Computed values

Within HISS, GeSi₅C₂ (Pmm2, orthorhombic) (uniaxially strained by +1.2% along [100]) (remark: without LO-TO splitting) is found to have a maximum zone-center phonon frequency (no LO-TO splitting) of 720 cm-1. Within GGA-PBEsol, Hf₂Ti₃Rh (R-3m, rhombohedral) is found to have a C33 of 246.4 GPa, a C44 of 47.66 GPa, a Drude ħω_p (rms average over x, y and z) of 2.952 eV, a ħω_p,ab of 2.813 eV, a Drude plasma energy ħω_p along the c axis of 3.213 eV and an orientation-averaged ρλ product of 13.87 10⁻¹⁶ Ω m². Within LAK, PtS (P42/m) (-1.5% biaxial strain in the (001) plane) is found to have a calculated band gap of 0.52 eV. Experiment gives unstrained PtS (P42/mmc) an optical gap of 0.8 eV (298 K). Within N12, RbAgZnO₂ (I4mm, tetragonal) (remark: without LO-TO splitting) is found to have a maximum zone-center phonon frequency (no LO-TO splitting) of 778 cm-1. Pb₃SnSe₃Te (R3m, rhombohedral) (biaxially strained by -3% in the (0001) plane) was studied in r2SCAN meta-GGA (remark: doubtful: the cell's symmetry or starting geometry may have kept it from a lower structure), where its strain-induced change in total energy equals 13.23 meV/atom and its average in-plane stress (σxx + σyy)/2 (tensile > 0) equals -2.333 GPa. Sc₃InN₄ (P4/mmm, tetragonal) (uniaxially strained by +1% along [001]) was studied in r2SCAN meta-GGA, where its mean atomic volume equals 11.9 Å3/atom. Sn₃PtS₆Se₂ (P3m1, trigonal) (uniaxially strained by -2.4% along [11-20]) was studied in rVV10, where its lowest optical phonon frequency at Γ (imaginary shown as negative) equals 15.64 cm-1. Within DFT-LDA, Ba₃La (Pmm2, orthorhombic) (remark: doubtful) is found to have an average Fermi velocity of 2.085 10⁵ m/s. MgHfN₂ (I4₁/amd, tetragonal) was studied in DD-RSH-CAM, where its calculated band gap equals 1.90 eV. Within r2SCAN meta-GGA, BeAg₂GeTe₃Se (P1, triclinic) (biaxially strained by +1.5% in the (001) plane) is found to have a mean atomic volume of 27.5 Å3/atom. Within MACE-MPA-0 (machine-learned potential), NbMn₄Mg (F-43m, cubic) is found to have an E_f of -0.04 eV atom⁻¹. Cd₅S₄Se (I-4, tetragonal) was studied in r2SCAN meta-GGA, where its calculated band gap equals 1.43 eV. Cd₃HgS₂Se₂ (R3m, rhombohedral) ((10-10) in-plane biaxial strain of +3%, no out-of-plane cell relaxation) was studied in HSE06 hybrid DFT, where its lowest optical phonon frequency at Γ (imaginary shown as negative) equals 26.44 cm-1. Within PBEsol on HSE06 bands with spin–orbit coupling, Na₂Li₂SrP₂ (R-3m, rhombohedral) is found to have a direction-averaged μe at 300 K of 68.08 cm2/V·s, a basal-plane component of the electron mobility tensor at 300 K of 58.31 cm2/V·s, an electron mobility (∥ c, 300 K) of 87.62 cm2/V·s, a directionally averaged hole mobility at 300 K of 25.14 cm2/V·s, a hole mobility within the (001) plane at 300 K of 37.45 cm2/V·s and a c-axis hole mobility at 300 K of 0.525 cm2/V·s. Zn₂Pb₂SeS₃ (Pm, monoclinic) was studied in r2SCAN meta-GGA, where its mean atomic volume equals 24.8 Å3/atom. Within PET-OMAD-S (machine-learned potential), Ti₃CN₂ (Cm, monoclinic) is found to have a shear modulus (VRH average) of 105.7 GPa, a polycrystalline Young's modulus (Hill) of 276.8 GPa, a Poisson's ratio (Hill) of 0.309, a longitudinal acoustic velocity (polycrystalline average) of 8.571 km s⁻¹, an isotropic aggregate VS of 4.507 km s⁻¹ and a Debye temperature ΘD from the average sound velocity of 702.1 K. TaB₂F₈ (C2/m, monoclinic) was studied in r2SCAN+rVV10, where its b lattice parameter equals 4.848 Å, its c-axis length equals 5.245 Å, its density equals 4.027 g/cm3, its ⟨dNN⟩ equals 1.455 Å and its ∠(a, c) of the conventional cell equals 100.2 degrees. Within PET-MAD-S 1.6+D3(BJ) (machine-learned potential), MgThBr₆ (C2/m, monoclinic) is found to have a shear modulus (VRH average) of 10.72 GPa, a polycrystalline Young's modulus (Hill) of 26.28 GPa and a Poisson's ratio (Hill) of 0.226. CuSiO3 (Pmma) (+0.5% biaxial strain in the (001) plane) was studied in r2SCAN-L (remark: not the ground state), where its net magnetization equals 0.20 μ_B/atom. Within r2SCAN+rVV10, RuPt₃ (Pmmm, orthorhombic) is found to have an E_f of 0.01 eV atom⁻¹. TaPd2 (Cmcm) (+1.6% biaxial strain in the (001) plane) was studied in HISS+SOC (remark: doubtful), where its mean atomic volume equals 16.0 Å3/atom. In experiments on unstrained TaPd2 (Immm), the volume is 15.36 Å³/atom (diffraction). Within GGA-PBEsol, LaScO2S (P4mm) is found to have a static dielectric constant of 14.1. Within WC, NaLi₂Au₃C₆ (R32, rhombohedral) (remark: doubtful: it includes the strain energy of another functional's geometry) is found to have an enthalpy of mixing ΔH_mix from the P-6m2 end members LiAuC₂ and NaAuC₂ of 1.765 meV/atom. NaCl-type indium monoselenide (uniaxially strained by +1% along [001]) was studied in rev-vdW-DF2, where its lowest optical phonon frequency at Γ (imaginary shown as negative) equals 82.14 cm-1.